DFT results

Calculations on InGaSb₂ (space group #115) with WC yield an average DOS within approximately ±0.2 eV of the Fermi level of 0.395 states/eV per atom and a ⟨vF⟩ of 10.02 10⁵ m/s.
Calculations on SrIr2P2 (space group I4/mmm) (+3% uniaxial strain along [110], other dimensions held) with optB88-vdW yield an average DOS within approximately ±0.2 eV of the Fermi level of 0.469 states/eV per atom.
With GGA-PBEsol, we obtain for Ti₄Mn₃Rh (space group #123) (-4.5% [110] uniaxial strain) an average DOS within approximately ±0.2 eV of the Fermi level of 0.821 states/eV per atom, an energy relative to the unstrained structure of 16.40 meV atom⁻¹ and a stress along the uniaxial loading direction (positive for tension) of -8.964 GPa.
Calculations on FeCo₂InN (space group #123) with GGA-PBEsol yield an average DOS within approximately ±0.2 eV of the Fermi level of 1.039 states/eV per atom, a spin polarization around the Fermi energy of -37.34 %, a G_Hill of 95.29 GPa, a Hill-averaged Young's modulus of 246.8 GPa, an elastic stiffness constant C11 of 349.8 GPa and an elastic stiffness constant C12 of 139.2 GPa.
Calculations on Co₂Pt₂NiAl₅ (space group #38) (+2.4% [010] uniaxial strain) with SCAN+rVV10 yield an average DOS within approximately ±0.2 eV of the Fermi level of 0.385 states/eV per atom and a spin polarization around the Fermi energy of -6.66 %.
With r²SCAN, we obtain for Ni₂B (dinickel boride) (space group #140) ([001], [100] shear strain component = +4.5%) an average DOS within approximately ±0.2 eV of the Fermi level of 0.583 states/eV per atom, an energy relative to the unstrained structure of 5.309 meV atom⁻¹ and a stress in shear of 4.476 GPa.
Calculations on Hf₄CO (space group #65) with LDA yield an average DOS within approximately ±0.2 eV of the Fermi level of 0.463 states/eV per atom.
With rev-vdW-DF2, we obtain for ZrSe2 (space group R-3m) (on the lattice of ZrS2) an average DOS within approximately ±0.2 eV of the Fermi level of 0.145 states/eV per atom.
Calculations on CeFeGe₂ (space group #63) with HISS (remark: doubtful: the average over energy may be far from the value at the Fermi level itself, and can even change the other way) yield an average DOS within approximately ±0.2 eV of the Fermi level of 0.648 states/eV per atom.
Calculations on MnCo₃ (space group #187) (in the WCo₃ lattice) with rVV10 yield an average DOS within approximately ±0.2 eV of the Fermi level of 1.261 states/eV per atom, a ⟨vF⟩ of 2.062 10⁵ m/s, a spin polarization around the Fermi energy of -43.97 %, a highest spin moment of any atom of 3.099 Bohr magnetons, an E_MAE (easy axis > 0) of -0.273 meV atom⁻¹ and a magnetocrystalline anisotropy constant K (K > 0 for an easy axis) of -3.455 MJ/m³. In the lab, unstrained Co0.75Mn0.25 (alloy, Fm-3m) shows an ordered moment of 0.6 μB (for Co, average moment).
Calculations on Ni₃Se₄ (trinickel tetraselenide) (space group #166) (in the Pt₃Se₄ lattice) with rev-vdW-DF2 yield an average DOS within approximately ±0.2 eV of the Fermi level of 0.573 states/eV per atom.
Calculations on VAu₅Ag₂ (space group #139) with HSEsol yield an average DOS within approximately ±0.2 eV of the Fermi level of 0.264 states/eV per atom, a spin polarization around the Fermi energy of 8.50 % and a highest spin moment of any atom of 2.560 Bohr magnetons.
With r²SCAN, we obtain for VZnGa (space group #194) (under 6 GPa) an average DOS within approximately ±0.2 eV of the Fermi level of 0.564 states/eV per atom, a spin polarization around the Fermi energy of 15.36 % and a highest spin moment of any atom of 1.441 Bohr magnetons.
Calculations on Ti₂CrAg (space group #123) with vdW-DF3-opt2 yield an average DOS within approximately ±0.2 eV of the Fermi level of 0.928 states/eV per atom and a ⟨vF⟩ of 2.987 10⁵ m/s.
Calculations on V₂AlN (space group #194) (in the Ti₂AlN lattice) with HSE yield an average DOS within approximately ±0.2 eV of the Fermi level of 0.525 states/eV per atom.
With LDA, we obtain for Hf₄Ru₃Co (space group #47) ((001) plane strained biaxially by +0.5%) an average DOS within approximately ±0.2 eV of the Fermi level of 0.598 states/eV per atom and a highest spin moment of any atom of 0.000 Bohr magnetons.